First-principles data

Within WC, NaCuPS4 (I-4) (on the lattice of AgCuPS4) is found to have a calculated electronic band gap of 0.00 eV.

Within DFT-r2SCAN, Ti₂HfIr₂CoAl₂ (P4̄m2) is found to have a volume of 14.8 Å³/atom.

Within DFT-r2SCAN, Ca₃NiVO₆ (R3̄c) is found to have a DOS near E_F (about ±0.4 eV) of 0.307 states/eV per atom, a spin polarization ratio near the Fermi energy of 65.98 % and a maximum atom-resolved spin moment of 1.594 Bohr magnetons.

Zn₅HgS₆ (P1) was studied in Stillinger-Weber (force field) (remark: doubtful: it relaxed to a cell whose proportions differ from the given one's by over 8%), where its incompressibility equals 145 GPa.

ScAgO2 (P63/mmc) (on the lattice of LuAgO2) was studied in DFT-HSE06, where its avg. NN distance r_NN equals 2.150 angstrom and its ⟨d⟩ from the Sc site to its 6 NNs equals 2.214 angstrom.

Within rev-vdW-DF2, ZrMo₃Se₆Te₂ (P3m1) is found to have a DOS near E_F (about ±0.4 eV) of 0.541 states/eV per atom.

Within DFT (LDA), Sn3Si2C3 (Fmm2) (remark: doubtful: it includes the strain energy of another functional's geometry) is found to have a ΔE_f of 0.64 eV/atom.

CsCoS₂ (Immm) was studied in DFT-r2SCAN, where its magnetic moment per atom equals 0.93 μB/atom.

Within DFT-PBEsol, KMgBiI₆ (P312) (remark: without LO-TO splitting) is found to have a maximum zone-center phonon frequency (no LO-TO splitting) of 210 cm-1.

As measured, AlGaO3 (alloy, R-3c) has a band gap of 6.45 eV (film, XPS energy-loss onset). AlGaO₃ (C2/c) (+1.6% equibiaxial strain in (001), other strain components zero) was studied in DFT-HSE06, where its calculated electronic band gap equals 4.63 eV.

Sc4P3S (Cmmm) (-1.6% biaxial strain in the (100) plane) was studied in DFT-r2SCAN, where its d_max from Sc to its first coordination shell equals 2.668 angstrom and its strain perpendicular to the (100) plane equals 0.941 %.

Within DFT-PBEsol, Sr₃MoSe₆ (P2₁/c) is found to have a calculated electronic band gap of 0.00 eV.

Within DFT-PBEsol, AuRhO₂ (R3̄m) ([11̄00], [0001] shear strain component = +5.4%) is found to have an onset of the high-absorption region (α ≥ 10/μm) of 1.213 eV, an optical reflectivity at a wavelength of 589 nm of 39.32 %, a refractive index at a wavelength of 589 nm of 3.074, an extinction coefficient at 589 nm of 1.915 and a refractive index at a wavelength of 193 nm of 1.850.

Experimentally, Ni0.5Pt0.5 (alloy, Fm-3m) has a saturation moment per atom of 0.22 μB (average moment per atom). Within DFT-PBEsol, PtNi (Pmmn) is found to have a magnetic moment per atom of 0.54 μB/atom.

Sb₂S₂Te (I4/mmm) was studied in DFT-r2SCAN, where its ΔE_f equals -0.01 eV/atom.

BeZnPb₂As₄ (Ama2) was studied in PET-MAD-S 1.6 (machine-learned potential), where its incompressibility equals 56 GPa.

Within rev-vdW-DF2, AlB2N2As (Fmm2) is found to have a ΔE_f of -0.56 eV/atom.

Measurements on unstrained CaMoO4 (tetragonal scheelite, I41/a) find a band gap of 4.5 eV (single crystal, optical absorption). Within DFT-HSE06, scheelite-type CaMoO4 (I41/a) (-0.8% biaxial strain in the (100) plane) is found to have a calculated electronic band gap of 5.02 eV.

BiAsSb₂S₃Te₃ (Pm) was studied in r²SCAN+D3(BJ), where its 50th-percentile optical transition energy equals 2.254 eV.

germanium(IV) fluoride (C2/c) was studied in M11, where its calculated minimum direct band gap equals 14.13 eV.

Within r²SCAN+D3(BJ), AlSH (P1) is found to have a ΔE_f of -0.70 eV/atom.

LiSe (Cmce) was studied in DFT-HSE06 (remark: doubtful), where its reciprocal of the direction-averaged inverse hole effective mass equals 0.571 mₑ.

Experiment gives W2N (fcc, Fm-3m) a Young's modulus of 295 GPa (film, 298 K, nanoindentation). Within DFT-r2SCAN, ditungsten nitride (P3̄1m) (same cell size and shape as Cr₂N) is found to have a DOS near E_F (about ±0.2 eV) of 0.376 states/eV per atom, an arithmetic mean of the Voigt and Reuss shear moduli of 281.4 GPa, a Hill Young's modulus E_H of 770.2 GPa, an elastic constant C11 of 1312 GPa, an elastic constant C12 of 680.0 GPa and an elastic constant C13 of 910.6 GPa.

YZr₂Co₄Zn (R3̄m) was studied in DFT (LDA), where its DOS near E_F (about ±0.2 eV) equals 0.819 states/eV per atom, its spin polarization ratio near the Fermi energy equals 14.04 % and its maximum atom-resolved spin moment equals 0.287 Bohr magnetons.